Computed values

formula	space group	measured	method	result
kagome-staircase nickel orthovanadate	-	bulk modulus = 143 GPa (powder, high-pressure X-ray diffraction to 7.6 GPa)	PET-OMat, Reuss's bound at 300 K, on a structure that the potential relaxed and DFT didn't	bulk elastic modulus 119 GPa
rock-salt CaSe	Fm-3m	a = 5.91 Å (rocksalt)	B3LYP	lattice constant a 6.008 Å